First-principles data

r2SCAN meta-GGA gives a (0 1 0) slab of Ag2 Ra1 S4 Sn1 (I222) (10.8 Å film) an ionization energy of 5.6 eV.

HSE06 hybrid DFT gives the (11-20) surface of SrCaAg2As2 (P-3m1) (6.7 Å film) an ionization energy of 4.2 eV.

HSE06 hybrid DFT gives a (0 0 1) slab of Ca2NH (dicalcium nitride hydride) (Fd-3m) (12.5 Å film) an ionization energy of 3.5 eV.

optB88-vdW predicts that the (100) surface of Cs2CdAsH (P21/m) (14.5 Å film) has an ionization energy of 1.8 eV.

DFT-LDA gives a (0 1 0) slab of Cu2 S3 Si1 (Fdd2) (5.5 Å film) an ionization energy of 5.4 eV.

DFT (PBEsol) gives a (11-20) slab of ordered Cd0.5Hg0.5S0.25Te0.75 (R3m) (9.0 Å film) an ionization energy of 5.2 eV.

DFT-LDA gives the (010) surface of Cd2HgSe2Te (Cm) (11.0 Å film) an ionization energy of 5.6 eV.

DFT-LDA gives a (1 1 0) slab of ordered Ba0.5Ca1.5Ge (Pmc2_1) (8.6 Å film) an ionization energy of 2.6 eV.

HSE06 hybrid DFT predicts that the (110) surface of Cd2SnO4 (Pbam) (9.7 Å film) has an ionization energy of 5.8 eV.

HSE06 hybrid DFT gives a (0 0 1) slab of rock-salt strontium polonide (6.8 Å film) an ionization energy of 5.0 eV.

rVV10 gives a sheet of Cu2 S3 Zr1 (P2_1/m) (1 layer) an ionization energy of 5.5 eV.

r2SCAN meta-GGA gives a sheet of CoS2O6F2 (cobalt(II) fluorosulfate) (P-3) (2 layers) an ionization energy of 6.4 eV.

r2SCAN meta-GGA predicts that a sheet of AlBiSe (P21/m) (2 layers) has an ionization energy of 4.5 eV.

r2SCAN meta-GGA predicts that the (11-20) surface of SrCaNCl (R3m) (3.7 Å film) has an ionization energy of 2.6 eV.

DFT-LDA gives a sheet of W5S7Se3 (remark: doubtful) an ionization energy of 5.7 eV.

HSE06 hybrid DFT predicts that a (11-20) slab of ordered Ga0.6Al0.4P0.8Sb0.2 (R3m) (3.9 Å film) has an ionization energy of 6.0 eV.

HSE06 hybrid DFT predicts that a (0 1 0) slab of Ag2 Ge1 Te3 (Cmc2_1) (3.8 Å film) has an ionization energy of 5.6 eV.

HSE06 hybrid DFT gives a (1 1 0) slab of Hg1 O2 Rb2 (I4/mmm) (8.7 Å film) an ionization energy of 4.7 eV.

PBEsol+D3(BJ) gives a (0 1 0) slab of Cd2 Mg1 Se3 (Imm2) (12.8 Å film) an ionization energy of 6.0 eV.

DFT (PBEsol) gives a (11-20) slab of ordered In0.4Al0.6P0.8Sb0.2 (R3m) (6.1 Å film) an ionization energy of 5.1 eV.

r2SCAN meta-GGA gives a (1 1 0) slab of Pb3 S3 Se2 Sn2 (I4mm) (11.8 Å film) an ionization energy of 4.5 eV.

rSCAN predicts that a (0 0 1) slab of SrSeO4 (strontium selenate) (I4_1/a) (12.1 Å film) has an ionization energy of 7.6 eV.

HISS gives a sheet of S5 Sn1 Te1 W2 (Cm) (2 layers) (remark: doubtful) an ionization energy of 6.4 eV.

HSE06 hybrid DFT predicts that a sheet of Sb1 Sc1 Se1 Te2 has an ionization energy of 5.7 eV.

HSE06 hybrid DFT gives the (110) surface of half-Heusler TiRhSb (F-43m) (8.6 Å film) an ionization energy of 4.6 eV.

HISS gives a (1 0 0) slab of Al2 As1 In1 P2 (I-4m2) (6.0 Å film) an ionization energy of 6.1 eV.

r²SCAN+D3(BJ) predicts that a sheet of Zr2Se3Te (C2/m) (2 layers) has an ionization energy of 5.3 eV.

optB88-vdW predicts that a (1 0 0) slab of Al2 As3 Ga1 (Pmn2_1) (12.1 Å film) has an ionization energy of 5.4 eV.

PBEsol+D3(BJ) gives a sheet of I1 Sb1 Zn1 (Cmcm) (2 layers) (remark: doubtful: the result may have an error that comes from the set-up or the analysis) an ionization energy of 4.6 eV.

HSEsol predicts that a (10-11) slab of Mg1 N2 Zn2 (P-3m1) (12.8 Å film) has an ionization energy of 4.3 eV.

HSE06 hybrid DFT predicts that a (1 0 0) slab of Be1 Ge1 N2 (Pna2_1) (7.7 Å film) has an ionization energy of 6.1 eV.

In the lab, CdSe (P63mc) shows an ionisation energy of 6.62 eV (photoemission). vdW-DF2 predicts that a (10-10) slab of wurtzite cadmium(II) selenide (P6_3mc) (11.2 Å film) has an ionization energy of 6.0 eV.